Computed values

indium tin tantalum oxide In2SnTa2O6 [Cmcm]
functional: r2SCAN+rVV10, for the best-conducting or the mean polarisation
energy ħω_pl of the lowest plasma resonance (highest-conductivity or mean polarisation): 3.93 eV

tin oxide SnO [P213]
functional: r2SCAN+rVV10
bulk modulus: 46 GPa
expt.: SnO (P4/nmm): bulk modulus 35 GPa (powder, energy-dispersive X-ray diffraction under pressure)

vanadium molybdenum oxide V2Mo2O11 [P1]
functional: r2SCAN+U
ρ_calc: 3.96 g/cm^3
decomposition energy ΔEd (compound minus competing phases): 21 meV atom⁻¹

Ge2Si3As [R-3m], temperature: 300
functional: Boltzmann equation in r2SCAN+D4
orientation-averaged phonon thermal conductivity at room temperature from r²SCAN Boltzmann transport calculations: 29.82 W/(m K)
r2SCAN+vdW average phonon linewidth-to-frequency ratio at room temperature: 0.3 %
relative coherence contribution to the lattice thermal conductivity at room temperature (BTE, r2SCAN): 0.00 %

Cd1 Cs4 Ga12 P4 Sb6 [Cm]
functional: Boltzmann equation in r2SCAN
relative coherence contribution to the lattice thermal conductivity at room temperature (BTE, r2SCAN): 3.79 %
anisotropy factor κ_lat(max)/κ_lat(min) at room temperature from the BTE with the r2SCAN meta-GGA: 1.11
smallest eigenvalue of the κL tensor at room temperature (r2SCAN-BTE): 3.26 W/(m K)
mean ratio of phonon line width to phonon frequency at room temperature (DFT-BTE, r2SCAN): 1.19 %
orientation-averaged phonon thermal conductivity at room temperature from r²SCAN Boltzmann transport calculations: 3.47 W/(m K)

Lu-Cu-Zn-Al compound Lu2Cu3Zn8Al6 [R-3m]
functional: r²SCAN
ρ_calc: 7.06 g/cm^3
decomposition energy ΔEd (compound minus competing phases): 17 meV atom⁻¹
cohesive energy per atom: 3.11 eV per atom
DOS(EF): 0.17 per eV per atom

(NO)F·3HF [Cc]
functional: r2SCAN+rVV10
rigidity modulus: 10 GPa
Young's modulus (Y): 25 GPa

B2 C14 Ca1 [Cmm2]
functional: r2SCAN, Reuss's bound at 300 K
r2SCAN Reuss-averaged bulk modulus at room temperature: 14.1 GPa